At the MACE-MPA-0+D3(BJ) (machine-learned potential) level, Mg2Cd2S3Te (R3m) shows a volume per atom of 26.4 Å³ per atom.

According to HSE06+D3, C4H6N6O3 (C2/c) has a volume per atom of 9.7 Å³ per atom. In the lab, it shows a volume of 9.76 Å³/atom (100 K, diffraction).

At the PBEsol level, Sn₂Cu₃Ni₆Pd (#164) shows a volume per atom of 12.5 Å³ per atom.

At the PBEsol level, CaPbTe2 (P4/mmm) shows a volume per atom of 32.6 Å³ per atom.

According to PBEsol, Os₂PO₅ (#141) (-1% uniaxial strain parallel to [001]) has a volume per atom of 11.5 Å³ per atom.

At the SevenNet-l3i5 (machine-learned potential) level, RuRh4Ni (Amm2) shows a volume per atom of 13.8 Å³ per atom.

According to r2SCAN+D3(BJ), CS₂ (#205) has a volume per atom of 26.3 Å³ per atom.

At the PBEsol level, AgAu₈ (#139) shows a volume per atom of 16.9 Å³ per atom.

At the MACE-MPA-0 (machine-learned potential) level, Pb₆SSeTe₄ (#8) (-2% (100) biaxial strain) shows a volume per atom of 32.2 Å³ per atom.

At the HSE06 level, Ti3TaIn2C2 (P3m1) shows a volume per atom of 14.9 Å³ per atom.

According to r2SCAN+D3(BJ), Mo2Re2S5Te3 (P3m1) has a volume per atom of 20.4 Å³ per atom.

At the rev-vdW-DF2 level, Lu₂S₃ (#166) shows a volume per atom of 24.8 Å³ per atom.